Relaxed structures from a DFT study of Co on Pb's site in PbZrO3 (Pbam)

They can include metastable forms and reference structures, such as a clean host or a free molecule. Learned potentials proposed many of the starting structures, and made any amorphous part.

A periodic cell (CoO96Pb31Zr32, atomic moments summing to 1 μB), relaxed in r2SCAN:
160
Lattice="0 11.8259 -8.2202 0 -11.8259 -8.2202 -11.8314 0 -8.2202" pbc="T T T"
O -8.87 -0.024 -22.352
Pb -10.683 1.444 -20.556
O -10.529 -1.875 -20.547
O -10.249 4.041 -20.541
O -5.945 -0.025 -18.881
O -8.901 -0.004 -18.676
Zr -10.321 -1.469 -18.506
Zr -7.47 1.454 -18.498
Zr -10.433 4.442 -18.493
O -5.74 2.786 -18.259
O -8.697 3.083 -18.259
O -9.067 -3.077 -18.184
O -6.116 -2.854 -18.244
O -11.655 2.795 -18.249
Co -11.477 -9.149 -16.445
O -10.267 -7.525 -16.445
Pb -7.655 -7.527 -16.446
O -7.705 -4.827 -16.445
Pb -10.082 -4.322 -16.444
Pb -7.154 -1.547 -16.444
O -10.677 -1.15 -16.445
O -4.77 -1.142 -16.445
O -7.109 1.124 -16.445
Pb -10.638 1.528 -16.446
Pb -4.718 1.515 -16.446
Pb -7.691 4.378 -16.445
O -10.077 4.751 -16.445
O -7.718 7.077 -16.445
Pb -10.12 7.502 -16.445
O -10.617 10.536 -16.445
O -9.063 -3.074 -14.708
O -3.163 -3.095 -14.653
O -11.617 -9.073 -14.585
O -6.112 -2.857 -14.648
O -11.651 2.792 -14.64
O -5.737 2.784 -14.632
O -8.693 3.086 -14.628
O -2.766 3.104 -14.584
O -9.106 8.715 -14.583
O -8.612 -8.665 -14.497
Zr -7.493 -10.373 -14.392
Zr -4.513 -7.391 -14.392
Zr -7.361 -4.465 -14.398
Zr -10.321 -1.468 -14.383
Zr -4.403 -1.479 -14.396
Zr -1.542 1.443 -14.384
Zr -7.469 1.454 -14.392
Zr -10.433 4.442 -14.398
Zr -4.536 4.43 -14.38
Zr -7.374 7.358 -14.378
Zr -10.311 10.4 -14.401
Zr -10.406 -7.369 -14.334
O -2.978 0 -14.299
O -5.987 -5.973 -14.237
O -8.902 -0.003 -14.216
O -5.966 5.885 -14.221
O -8.96 -5.893 -14.085
O -3.014 -5.909 -14.004
O -0.062 -0.065 -13.973
O -5.945 -0.026 -14.009
O -8.92 5.911 -14.021
O -3.018 5.915 -14.036
Pb -7.711 -7.442 -12.367
O -7.606 -4.098 -12.352
Pb -1.837 4.405 -12.37
Pb -10.058 7.413 -12.393
Pb -4.787 -10.368 -12.337
O -7.227 -9.982 -12.327
O -4.336 -7.772 -12.339
Pb -1.836 -7.415 -12.305
Pb -4.139 -4.457 -12.321
Pb -10.058 -4.412 -12.272
O -1.665 -4.103 -12.329
O -10.529 -1.875 -12.343
O -4.594 -1.84 -12.34
Pb -7.106 -1.463 -12.321
Pb -1.175 -1.497 -12.348
Pb -10.684 1.443 -12.335
Pb -4.787 1.456 -12.333
O -7.227 1.844 -12.343
O -1.333 1.834 -12.338
O -10.249 4.041 -12.349
O -4.335 4.057 -12.331
Pb -7.712 4.384 -12.306
Pb -4.139 7.368 -12.342
O -7.605 7.728 -12.318
O -4.594 9.986 -12.33
Pb -7.105 10.362 -12.346
O -5.942 -0.007 -10.658
O -0.03 -0.025 -10.66
O -3.014 5.916 -10.663
O -8.917 -5.918 -10.648
O -3.013 -5.916 -10.639
O -8.957 5.931 -10.587
O -5.961 -5.937 -10.451
O -8.867 -0.029 -10.537
O -0.079 -5.986 -10.413
O -2.986 -0.002 -10.424
O -5.984 5.857 -10.433
O -0.043 5.885 -10.427
Zr -1.543 -10.382 -10.286
Zr -4.536 -7.396 -10.29
Zr -7.374 -4.468 -10.292
Zr -1.444 -4.464 -10.283
Zr -4.397 -1.471 -10.291
Zr -10.312 -1.425 -10.267
Zr -7.493 1.453 -10.278
Zr -1.553 1.454 -10.28
Zr -4.514 4.435 -10.278
Zr -10.407 4.457 -10.336
Zr -7.362 7.361 -10.272
Zr -1.457 7.355 -10.28
Zr -4.404 10.347 -10.274
O -8.615 3.157 -10.174
O -2.77 -8.726 -10.081
O -9.11 -3.114 -10.088
O -11.621 2.756 -10.084
O -3.173 -3.102 -10.037
O -0.19 -2.864 -10.012
O -6.138 -2.833 -10.049
O -5.739 2.799 -10.013
O -2.784 3.085 -10.046
O -3.167 8.728 -10.02
O -0.229 8.984 -10.046
O -1.073 -10.48 -8.225
Pb -1.853 -7.354 -8.224
O -4.233 -7.098 -8.225
O -1.818 -4.756 -8.225
Pb -4.203 -4.36 -8.221
Pb -7.133 -1.572 -8.224
Pb -1.229 -1.552 -8.223
O -4.77 -1.17 -8.225
O -1.202 1.127 -8.225
O -7.157 1.162 -8.225
Pb -4.719 1.515 -8.226
Pb -1.763 4.366 -8.226
O -4.165 4.757 -8.225
O -1.808 7.023 -8.225
Pb -4.196 7.444 -8.224
Pb -1.162 10.275 -8.223
O -3.167 -3.096 -6.416
O -0.184 -2.868 -6.44
O -6.131 -2.837 -6.402
O -5.735 2.796 -6.436
O -2.781 3.088 -6.405
O -0.224 8.98 -6.404
Zr -1.443 -4.465 -6.165
Zr -4.397 -1.47 -6.157
Zr -1.553 1.455 -6.169
Zr -1.457 7.356 -6.169
O -0.083 -5.991 -6.038
O -2.988 0.001 -6.026
O -0.047 5.882 -6.021
O -5.944 -0.009 -5.792
O -0.031 -0.027 -5.791
O -1.666 -4.104 -4.12
Pb -1.175 -1.495 -4.098
O -1.333 1.832 -4.112
O -0.061 -0.064 -2.476
O -2.977 -0.002 -2.151

A periodic cell (CoO96Pb31Zr32, charge +2, atomic moments summing to 2.9 μB), relaxed in r2SCAN:
160
Lattice="0 11.8259 -8.2202 0 -11.8259 -8.2202 -11.8314 0 -8.2202" pbc="T T T"
Zr -10.312 -1.394 -22.625
O -8.843 -0.025 -22.33
O -10.263 4.072 -20.551
O -10.529 -1.872 -20.541
Pb -10.629 1.411 -20.429
O -5.956 -0.014 -18.892
O -8.959 0.068 -18.711
O -8.998 -5.826 -18.636
Zr -10.308 -1.477 -18.494
Zr -7.454 1.439 -18.494
Zr -10.434 4.453 -18.486
O -8.63 3.141 -18.352
O -11.606 2.755 -18.302
O -5.72 2.781 -18.272
O -6.07 -2.859 -18.23
O -8.997 -3 -18.142
Co -11.495 -9.197 -16.44
O -10.508 -7.677 -16.44
O -7.612 -4.732 -16.441
Pb -9.993 -4.328 -16.439
Pb -7.168 -1.617 -16.44
O -10.679 -1.086 -16.44
O -4.768 -1.099 -16.44
O -7.146 1.179 -16.44
Pb -10.618 1.509 -16.441
Pb -4.709 1.484 -16.44
Pb -7.683 4.387 -16.441
O -10.075 4.673 -16.44
O -7.685 7.128 -16.44
Pb -10.106 7.514 -16.439
O -10.579 10.56 -16.44
O -11.563 -9.14 -14.678
O -3.114 -3.054 -14.681
O -8.995 -2.999 -14.738
O -6.066 -2.863 -14.653
O -8.627 -8.654 -14.57
O -11.604 2.753 -14.579
O -5.718 2.78 -14.608
O -2.733 3.118 -14.554
O -8.628 3.142 -14.528
O -9.124 8.71 -14.536
Zr -7.494 -10.341 -14.405
Zr -4.488 -7.381 -14.373
Zr -7.334 -4.459 -14.382
Zr -10.308 -1.477 -14.386
Zr -4.415 -1.496 -14.394
Zr -7.453 1.439 -14.387
Zr -4.511 4.418 -14.373
Zr -10.434 4.453 -14.394
Zr -7.355 7.361 -14.378
Zr -10.316 -7.322 -14.289
O -5.977 -5.971 -14.256
O -8.999 -5.826 -14.251
O -3.014 0.041 -14.302
Zr -1.577 1.425 -14.302
O -8.96 0.068 -14.169
O -5.982 5.854 -14.197
O -8.92 5.918 -14.065
O -3.011 -5.89 -13.989
O -0.072 -0.066 -13.976
O -5.958 -0.016 -13.989
O -3.014 5.921 -14.011
Pb -10.628 1.413 -12.453
Pb -7.629 4.344 -12.457
Pb -10.056 7.481 -12.494
Pb -4.778 1.438 -12.363
Pb -1.784 4.465 -12.384
Pb -4.13 7.369 -12.375
Pb -7.108 10.368 -12.426
Pb -4.777 -10.39 -12.296
O -7.202 -9.941 -12.344
O -4.372 -7.769 -12.34
Pb -1.784 -7.362 -12.276
Pb -4.131 -4.457 -12.281
O -7.632 -4.124 -12.348
O -1.631 -4.108 -12.321
O -10.529 -1.873 -12.339
O -4.555 -1.808 -12.336
Pb -1.173 -1.503 -12.32
O -1.336 1.849 -12.329
O -7.202 1.886 -12.317
O -10.265 4.072 -12.33
O -4.373 4.056 -12.32
O -7.631 7.704 -12.312
O -4.556 10.019 -12.325
Pb -7.63 -7.484 -12.204
Pb -10.057 -4.343 -12.164
Pb -7.11 -1.455 -12.231
O -0.039 -0.032 -10.671
O -3.009 5.933 -10.673
O -8.919 -5.909 -10.594
O -3.013 -5.906 -10.649
O -8.84 -0.028 -10.552
O -5.917 0.023 -10.636
O -5.98 -5.97 -10.463
O -0.136 -6.07 -10.383
O -2.95 -0.012 -10.399
Zr -10.314 4.504 -10.371
O -5.974 5.859 -10.407
O -0.045 5.882 -10.419
Zr -4.512 -7.408 -10.287
Zr -7.356 -4.465 -10.282
Zr -1.41 -4.462 -10.284
Zr -4.375 -1.461 -10.291
Zr -10.312 -1.393 -10.255
Zr -7.494 1.486 -10.255
Zr -1.551 1.469 -10.265
Zr -4.489 4.444 -10.287
Zr -7.334 7.367 -10.278
Zr -1.457 7.363 -10.269
Zr -4.415 10.33 -10.265
O -2.733 -8.708 -10.106
O -9.126 -3.118 -10.125
O -6.145 -2.809 -10.121
O -8.629 3.17 -10.091
O -3.151 -3.106 -10.042
O -0.155 -2.872 -9.993
O -11.564 2.687 -9.982
O -2.794 3.08 -10.014
O -3.118 8.768 -9.983
O -0.195 8.968 -10.009
O -5.788 2.87 -9.881
O -1.019 -10.404 -8.22
Pb -1.86 -7.256 -8.22
O -4.208 -7.07 -8.22
O -1.832 -4.775 -8.22
Pb -4.187 -4.321 -8.22
Pb -7.112 -1.533 -8.22
Pb -1.224 -1.529 -8.219
O -4.763 -1.24 -8.22
O -7.164 1.09 -8.22
O -1.16 1.145 -8.22
Pb -4.709 1.526 -8.22
Pb -7.392 4.309 -8.215
Pb -1.766 4.397 -8.221
O -4.137 4.805 -8.22
O -1.794 7.005 -8.22
Pb -4.211 7.438 -8.219
Pb -1.179 10.217 -8.218
O -5.789 2.872 -6.562
O -3.149 -3.105 -6.399
O -0.153 -2.873 -6.448
O -2.792 3.081 -6.424
O -0.192 8.966 -6.433
O -6.143 -2.809 -6.318
Zr -1.411 -4.462 -6.156
Zr -1.551 1.469 -6.175
Zr -1.457 7.363 -6.171
O -0.136 -6.071 -6.056
Zr -4.375 -1.461 -6.149
O -2.95 -0.012 -6.042
O -0.046 5.88 -6.021
O -5.917 0.023 -5.805
O -0.04 -0.033 -5.769
O -1.631 -4.108 -4.119
Pb -1.173 -1.503 -4.117
O -1.335 1.85 -4.111
O -0.071 -0.064 -2.464
O -3.012 0.039 -2.138
Zr -1.576 1.425 -2.138

A periodic cell (CoO48Pb15Zr16, charge +4, net moment 3 μB), relaxed in HSE06 with forces of up to 0.17 eV/Å left:
80
Lattice="-5.9157 0 8.2202 5.9157 0 8.2202 0 11.8259 0" pbc="T T T"
O 0.3 2.692 1.638
O -0.241 9.084 1.894
Zr -1.405 7.346 2.037
O 0.278 0.261 2.105
O 0.02 5.859 2.202
O 1.267 10.086 4.042
O -1.029 1.825 4.104
O 1.536 3.667 4.109
Pb 1.898 7.451 4.051
O -1.593 7.73 4.095
Pb -1.186 10.197 4.134
Pb -1.805 4.409 4.154
Pb 1.044 1.663 4.754
O 2.564 0.47 5.674
O 2.871 5.963 5.699
O -0.059 0.045 5.816
O -3.068 0.086 5.93
O -3.002 5.97 5.862
O -0.099 5.797 6.107
Zr -1.409 7.391 6.131
Zr 1.502 10.347 6.096
Zr 4.45 1.523 6.212
O -2.692 3.18 6.229
Zr 1.494 4.536 6.223
Zr -4.377 10.384 6.156
Zr -1.664 1.433 6.257
O 3.278 3.264 6.293
O -3.07 8.796 6.31
O 2.873 8.887 6.282
O -0.139 9.039 6.296
O 0.308 2.77 6.44
Pb -1.689 4.554 8.04
Pb -4.121 7.516 8.049
Pb 4.774 10.29 8.105
O -1.183 1.179 8.183
O 4.307 1.203 8.197
O 1.835 4.701 8.217
O -4.105 4.769 8.233
O -1.778 7.041 8.19
O 4.157 7.091 8.197
O -4.701 10.387 8.179
O 1.287 10.664 8.163
Pb 1.258 1.501 8.279
Pb 4.192 4.386 8.261
Pb 1.778 7.521 8.319
Pb -1.09 10.296 8.279
Co -4.385 1.458 9.939
O -3.118 2.686 9.926
O 0.132 2.868 10.031
O -0.106 8.912 9.954
O -3.109 8.704 10.071
O 2.785 8.722 10.07
O -3.158 0.186 10.209
Zr 4.328 1.448 10.214
O 3.185 3.091 10.179
Zr -4.423 4.527 10.243
Zr -4.401 10.215 10.216
Zr -1.355 1.464 10.283
Zr 1.446 4.462 10.3
O 0.063 5.933 10.328
Zr -1.369 7.345 10.257
Zr 1.588 10.365 10.279
O -0.086 11.716 10.427
O 3.048 11.767 10.494
O 2.969 5.945 10.588
O -2.922 5.767 10.663
O -1.293 1.766 12.278
O 1.604 4.144 12.335
Pb 1.822 7.376 12.308
O -1.605 7.681 12.288
O 1.257 10.044 12.298
Pb -1.088 10.291 12.358
Pb 1.172 1.622 12.536
Pb -1.597 4.409 12.577
O -0.203 11.69 14.129
O -0.121 5.784 14.243
O 0.183 2.798 14.38
Zr 1.423 4.429 14.434
Zr -1.417 7.387 14.366
O -0.13 8.913 14.509

A periodic cell (CoO48Pb15Zr16, charge +3, net moment 2 μB), relaxed in HSE06 with forces of up to 0.18 eV/Å left:
80
Lattice="-5.9157 0 8.2202 5.9157 0 8.2202 0 11.8259 0" pbc="T T T"
O 0.263 2.734 1.685
O -0.237 9.08 1.882
Zr -1.394 7.343 2.04
O 0.255 0.234 2.17
O 0.016 5.857 2.199
O 1.272 10.041 4.046
O -1.07 1.852 4.13
O 1.554 3.674 4.126
Pb -1.806 4.409 4.149
Pb 1.886 7.451 4.057
O -1.596 7.736 4.094
Pb -1.179 10.211 4.12
Pb 1.034 1.655 4.718
O 2.569 0.459 5.656
O 2.886 5.946 5.696
O -0.055 0.043 5.776
O -2.995 5.967 5.831
O -3.049 0.069 5.945
O -0.065 5.831 6.069
Zr -1.411 7.38 6.136
Zr 1.497 10.341 6.099
Zr -1.663 1.439 6.249
Zr 4.444 1.52 6.206
Zr 1.484 4.534 6.228
Zr -4.38 10.385 6.161
O -2.701 3.176 6.258
O 3.271 3.249 6.298
O -3.091 8.783 6.314
O 2.849 8.864 6.267
O -0.154 9.046 6.302
O 0.313 2.764 6.426
Pb -1.753 4.506 8.128
Pb -4.123 7.527 8.09
Pb 4.778 10.276 8.147
O -1.158 1.175 8.175
O 4.321 1.204 8.188
O 1.83 4.695 8.217
O -4.118 4.786 8.218
O -1.786 7.035 8.187
O 4.164 7.112 8.195
O -4.708 10.394 8.182
O 1.29 10.661 8.158
Pb 1.249 1.51 8.292
Pb 4.2 4.359 8.272
Pb 1.777 7.514 8.348
Pb -1.093 10.298 8.307
O -3.066 2.744 9.926
Co -4.373 1.453 9.957
O 0.139 2.866 10.029
O -0.104 8.902 9.954
O -3.109 8.711 10.061
O 2.793 8.738 10.059
O -3.106 0.147 10.226
Zr 4.384 1.463 10.21
O 3.196 3.105 10.16
Zr -4.445 4.474 10.233
Zr -4.385 10.264 10.228
Zr -1.407 1.464 10.271
Zr 1.445 4.458 10.296
O 0.059 5.928 10.325
Zr -1.383 7.336 10.259
Zr 1.6 10.389 10.281
O -0.073 11.718 10.426
O 3.066 11.772 10.483
O -2.912 5.746 10.64
O 2.961 5.957 10.579
O -1.283 1.768 12.271
O 1.62 4.134 12.327
Pb 1.828 7.376 12.321
O -1.613 7.679 12.284
O 1.271 10.048 12.298
Pb -1.077 10.3 12.351
Pb 1.139 1.611 12.505
Pb -1.641 4.41 12.548
O -0.182 11.708 14.104
O -0.1 5.81 14.224
O 0.175 2.81 14.373
Zr 1.418 4.433 14.419
Zr -1.419 7.384 14.367
O -0.148 8.929 14.5

A periodic cell (CoO48Pb15Zr16, charge +2, net moment 3 μB), relaxed in HSE06:
80
Lattice="-5.9157 0 8.2202 5.9157 0 8.2202 0 11.8259 0" pbc="T T T"
O 0.294 2.679 1.736
O -0.115 8.877 1.765
Zr 1.53 4.5 2.135
Zr -1.399 7.328 2.072
O -0.1 5.754 2.158
O -0.084 11.72 2.411
O -1.238 1.864 4.098
O 1.438 4.056 4.084
Pb -1.655 4.384 4.072
Pb 1.868 7.499 4.077
O -1.653 7.635 4.112
O 1.344 10.002 4.117
Pb -1.114 10.346 4.183
Pb 1.175 1.439 4.271
O -0.026 11.798 5.806
O -2.938 0.025 5.944
O 2.892 5.916 5.87
O -3.057 5.976 5.915
O 2.903 0.059 6.036
Zr 4.371 1.406 6.082
Zr 1.439 4.45 6.12
O -0.132 5.767 6.089
Zr -1.575 1.496 6.189
Zr -1.409 7.371 6.184
Zr 1.558 10.338 6.173
Zr -4.355 10.453 6.154
O 3.199 3.094 6.257
O -2.656 3.208 6.274
O 0.234 2.763 6.396
O -3.098 8.782 6.352
O 2.823 8.758 6.398
O -0.141 8.959 6.377
O -1.212 1.216 8.218
O 4.885 1.478 8.217
Pb 1.204 1.555 8.216
Co -5.567 2.633 8.217
O -4.556 4.117 8.217
Pb -1.428 4.416 8.229
O 1.68 4.616 8.216
Pb 4.006 4.564 8.213
O -1.719 7.079 8.217
O 4.13 7.052 8.217
Pb 1.799 7.512 8.221
Pb -4.16 7.725 8.218
Pb 4.846 10.155 8.222
Pb -1.152 10.278 8.218
O -4.629 10.454 8.217
O 1.19 10.626 8.217
O 0.236 2.762 10.038
O 2.828 8.764 10.031
O -3.095 8.784 10.08
O -0.138 8.956 10.056
Zr -1.575 1.495 10.246
O 3.201 3.097 10.181
O -2.652 3.213 10.153
Zr 1.441 4.452 10.313
O -0.14 5.759 10.337
Zr -1.411 7.373 10.251
Zr 1.558 10.339 10.261
Zr -4.355 10.452 10.282
O 2.902 0.062 10.395
Zr 4.371 1.406 10.352
O -2.942 0.029 10.493
O -3.059 5.977 10.519
O 2.886 5.923 10.561
O -0.027 11.798 10.628
Pb 1.173 1.443 12.162
O -1.239 1.866 12.336
O 1.436 4.06 12.349
O -1.652 7.633 12.322
O 1.345 10.003 12.317
Pb -1.112 10.347 12.255
Pb -1.654 4.393 12.367
Pb 1.868 7.502 12.369
O -0.082 11.721 14.02
Zr 1.532 4.5 14.3
O -0.098 5.756 14.275
Zr -1.398 7.33 14.365
O 0.292 2.681 14.697
O -0.116 8.879 14.668

A periodic cell (CoO48Pb15Zr16, charge +1, net moment 2 μB), relaxed in HSE06:
80
Lattice="-5.9157 0 8.2202 5.9157 0 8.2202 0 11.8259 0" pbc="T T T"
O 0.233 2.797 1.807
O -0.002 5.862 2.004
O -0.183 8.952 2.009
Zr 1.49 4.501 2.089
Zr -1.401 7.325 2.09
O -0.017 11.769 2.432
Pb -1.768 4.121 4.046
O -1.241 1.783 4.091
O 1.7 4.426 4.108
O -1.766 7.338 4.121
Pb 1.769 7.733 4.062
O 1.365 10.059 4.119
Pb -1.116 10.341 4.177
Pb 1.167 1.439 4.297
O 0.015 11.818 5.799
O -2.89 11.783 6.032
O 2.938 0.028 6.106
O -2.689 3.138 6.085
O 3.188 3.057 6.123
Zr 1.401 4.482 6.147
O -3.187 8.71 6.134
Zr -1.567 1.458 6.192
O 0.261 2.758 6.193
Zr -1.433 7.349 6.16
O 2.762 8.715 6.18
O -0.214 8.998 6.17
Zr -4.38 10.441 6.177
Zr 1.561 10.364 6.184
O -0.067 5.853 6.286
O 2.935 5.889 6.484
O -2.981 5.896 6.584
O -1.203 1.441 8.218
O 4.858 1.476 8.216
Pb 1.212 1.775 8.217
Co -5.534 2.625 8.217
O -4.366 4.016 8.217
O 1.614 4.143 8.217
Pb -1.748 4.46 8.221
Pb 3.99 4.564 8.215
Pb -4.099 7.505 8.219
Pb 1.851 7.465 8.22
O 4.291 7.582 8.217
O -1.632 7.694 8.218
Pb -1.188 10.043 8.217
Pb 4.779 9.963 8.223
O -4.667 10.328 8.217
O 1.195 10.352 8.217
O -2.982 5.896 9.85
O 2.935 5.889 9.949
O -0.069 5.85 10.147
Zr -1.566 1.459 10.244
O 0.26 2.759 10.24
O 2.939 0.025 10.325
Zr 4.422 1.386 10.291
O -2.687 3.141 10.347
O 3.186 3.056 10.312
Zr 1.402 4.48 10.287
Zr -1.432 7.349 10.276
O -3.188 8.709 10.3
O 2.762 8.716 10.25
O -0.215 8.997 10.262
Zr -4.379 10.443 10.258
Zr 1.561 10.364 10.251
O -2.89 11.784 10.404
O 0.016 11.819 10.637
Pb 1.167 1.44 12.142
O -1.241 1.788 12.343
O 1.698 4.426 12.327
O -1.767 7.337 12.313
O 1.366 10.057 12.315
Pb -1.115 10.343 12.258
Pb -1.769 4.126 12.391
Pb 1.768 7.732 12.376
O -0.015 11.77 13.997
Zr 1.49 4.503 14.346
Zr -1.4 7.329 14.345
Zr -1.494 1.387 14.363
O -0.003 5.862 14.429
O -0.18 8.952 14.423
O 0.234 2.796 14.627

A periodic cell (CoO48Pb15Zr16, net moment 3 μB), relaxed in HSE06 with forces of up to 0.10 eV/Å left:
80
Lattice="-5.9157 0 8.2202 5.9157 0 8.2202 0 11.8259 0" pbc="T T T"
O -0.132 8.903 1.81
O 0.242 2.772 1.856
Zr 1.438 4.478 2.094
Zr -1.419 7.341 2.068
O -0.06 5.831 2.167
O -0.072 11.713 2.411
Pb 1.861 7.455 4.047
O -1.267 1.824 4.095
O 1.596 4.079 4.106
Pb -1.81 4.315 4.118
O -1.674 7.661 4.112
O 1.35 9.995 4.12
Pb -1.108 10.366 4.15
Pb 1.153 1.519 4.227
O -0.029 11.783 5.808
O -3.031 5.945 5.906
O 2.877 5.944 5.901
O -0.1 5.809 6.043
O -2.926 11.821 5.961
O 2.932 0.05 6.067
Zr 1.41 4.469 6.147
Zr 4.421 1.439 6.168
Zr -1.554 1.457 6.17
O -2.661 3.164 6.232
Zr -1.411 7.352 6.178
Zr -4.361 10.439 6.157
Zr 1.57 10.373 6.165
O 0.258 2.741 6.309
O 3.187 3.096 6.312
O -3.13 8.752 6.335
O 2.82 8.786 6.429
O -0.149 8.955 6.402
O -1.193 1.293 8.219
O 4.849 1.394 8.217
Pb 1.219 1.589 8.217
Co -5.524 2.675 8.218
O -4.287 4.261 8.218
Pb -1.777 4.316 8.218
Pb 4.039 4.443 8.218
O 1.676 4.572 8.217
O -1.751 7.126 8.218
O 4.156 7.105 8.217
Pb 1.815 7.521 8.222
Pb -4.165 7.691 8.223
Pb -1.134 10.22 8.219
Pb 4.83 10.176 8.225
O -4.631 10.421 8.218
O 1.178 10.65 8.217
O 2.83 8.796 9.998
O -0.141 8.948 10.027
O 0.262 2.738 10.126
O 3.192 3.103 10.128
O -3.122 8.759 10.094
O -2.655 3.171 10.202
Zr 4.421 1.437 10.267
Zr -1.554 1.458 10.266
Zr 1.408 4.472 10.287
Zr -1.412 7.354 10.26
Zr -4.36 10.439 10.282
Zr 1.569 10.372 10.271
O 2.926 0.056 10.364
O -0.112 5.799 10.389
O -2.933 0.004 10.477
O -3.036 5.949 10.53
O 2.871 5.951 10.527
O -0.033 11.781 10.628
Pb 1.152 1.519 12.206
O -1.267 1.828 12.34
O 1.596 4.082 12.328
Pb -1.807 4.325 12.31
O -1.673 7.661 12.323
O 1.351 9.995 12.314
Pb -1.107 10.368 12.297
Pb 1.858 7.458 12.411
O -0.066 11.719 14.017
Zr 1.439 4.476 14.342
O -0.052 5.838 14.266
Zr -1.417 7.342 14.37
O 0.239 2.776 14.58
O -0.137 8.909 14.619

A periodic cell (CoO48Pb15Zr16, charge -1, net moment 2 μB), relaxed in HSE06:
80
Lattice="-5.9157 0 8.2202 5.9157 0 8.2202 0 11.8259 0" pbc="T T T"
O -0.143 8.929 1.85
O 0.22 2.786 1.919
Zr 1.436 4.447 2.052
O -0.023 5.855 2.148
Zr -1.403 7.343 2.065
O -0.062 11.719 2.416
Pb 1.862 7.411 4.045
O -1.307 1.791 4.111
O 1.646 4.094 4.104
O -1.653 7.677 4.11
O 1.343 9.992 4.114
Pb -1.12 10.372 4.102
Pb 1.135 1.531 4.196
Pb -1.814 4.307 4.173
O -3.003 5.936 5.823
O -0.037 11.771 5.81
O 2.889 5.955 5.909
O 2.931 0.033 5.988
O -0.087 5.813 6.027
O -2.939 11.815 5.994
Zr 1.428 4.463 6.148
Zr 1.566 10.373 6.148
Zr -1.555 1.441 6.17
Zr 4.419 1.434 6.192
Zr -1.408 7.35 6.165
Zr -4.364 10.41 6.162
O 0.261 2.739 6.279
O -2.661 3.162 6.256
O 3.186 3.091 6.353
O -3.127 8.733 6.354
O 2.822 8.79 6.421
O -0.14 8.935 6.43
O 4.64 1.185 8.217
O -1.179 1.28 8.218
Pb 1.224 1.621 8.216
Co -5.52 2.624 8.217
Pb -1.749 4.368 8.218
Pb 4.087 4.396 8.218
O 1.629 4.546 8.216
O -4.108 4.58 8.217
O -1.771 7.062 8.217
O 4.195 7.163 8.217
Pb 1.843 7.527 8.226
Pb -4.146 7.617 8.223
Pb -1.108 10.237 8.22
Pb 4.801 10.197 8.224
O -4.661 10.437 8.217
O 1.204 10.664 8.216
O 2.83 8.799 10.008
O -0.133 8.928 9.999
O 3.189 3.096 10.082
O -3.119 8.742 10.075
Zr 4.419 1.434 10.242
O 0.264 2.737 10.155
O -2.658 3.167 10.176
Zr -1.555 1.442 10.265
Zr 1.427 4.465 10.285
Zr -1.41 7.351 10.271
Zr -4.363 10.411 10.274
Zr 1.566 10.374 10.288
O 2.925 0.039 10.444
O -0.096 5.806 10.403
O -2.946 11.822 10.443
O 2.881 5.964 10.514
O -3.009 5.942 10.612
O -0.041 11.768 10.622
Pb 1.133 1.532 12.238
O -1.306 1.792 12.323
O 1.646 4.097 12.328
Pb -1.814 4.315 12.262
O -1.653 7.677 12.325
O 1.344 9.99 12.32
Pb -1.12 10.373 12.341
Pb 1.862 7.415 12.407
O -0.058 11.722 14.014
O -0.017 5.861 14.283
Zr 1.437 4.448 14.383
Zr -1.403 7.345 14.372
O 0.218 2.788 14.515
O -0.149 8.934 14.58

A periodic cell (CoO48Pb15Zr16, charge -2, net moment 1 μB), relaxed in HSE06:
80
Lattice="-5.9157 0 8.2202 5.9157 0 8.2202 0 11.8259 0" pbc="T T T"
O -0.139 8.925 1.912
O 0.269 2.717 2.032
Zr 1.409 4.429 2.026
O -0.059 5.827 2.112
Zr -1.404 7.35 2.065
O -0.075 11.687 2.384
Pb 1.157 1.609 4.141
O -1.347 1.736 4.105
O 1.655 4.085 4.105
Pb 1.861 7.395 4.088
O -1.67 7.661 4.116
O 1.348 10.002 4.112
Pb -1.095 10.372 4.058
Pb -1.811 4.28 4.252
O -3.032 5.929 5.832
O 2.836 5.994 5.927
O -0.067 11.714 5.878
O 2.957 0.02 6.023
O -0.107 5.776 5.997
O -2.954 11.823 6.039
Zr 1.58 10.402 6.145
Zr -1.53 1.415 6.164
Zr 4.443 1.45 6.209
O 0.271 2.707 6.156
O -2.646 3.16 6.227
Zr 1.452 4.462 6.16
Zr -1.414 7.327 6.165
Zr -4.356 10.405 6.163
O 3.173 3.081 6.385
O -3.109 8.74 6.384
O 2.818 8.785 6.377
O -0.122 8.872 6.445
O 4.701 1.151 8.217
O -1.176 1.424 8.218
Pb 1.249 1.775 8.217
Co -5.619 2.771 8.217
Pb -1.698 4.315 8.218
O 1.294 4.301 8.217
Pb 4.198 4.427 8.217
O -4.091 4.515 8.217
O -1.773 7.035 8.217
O 4.246 7.307 8.217
Pb -4.121 7.602 8.22
Pb 1.85 7.597 8.221
Pb -1.064 10.188 8.218
Pb 4.807 10.21 8.222
O -4.684 10.401 8.217
O 1.25 10.54 8.216
O 3.175 3.083 10.049
O -3.104 8.745 10.047
O -0.119 8.87 9.987
O 2.822 8.79 10.056
Zr 4.443 1.451 10.225
O -2.643 3.164 10.206
Zr -1.53 1.417 10.271
O 0.273 2.706 10.277
Zr 1.451 4.464 10.274
Zr -1.415 7.328 10.271
Zr -4.354 10.406 10.272
Zr 1.579 10.403 10.289
O -2.956 0.002 10.397
O 2.955 0.022 10.409
O -0.112 5.772 10.435
O 2.832 5.998 10.503
O -3.036 5.934 10.603
O -0.068 11.714 10.556
Pb -1.811 4.285 12.183
Pb 1.157 1.61 12.293
O -1.346 1.739 12.33
O 1.654 4.087 12.329
O -1.67 7.662 12.319
O 1.349 10.001 12.321
Pb 1.862 7.397 12.357
Pb -1.096 10.371 12.378
O -0.072 11.688 14.046
O -0.055 5.83 14.321
O 0.27 2.716 14.403
Zr 1.409 4.428 14.409
Zr -1.403 7.351 14.371
O -0.141 8.928 14.52
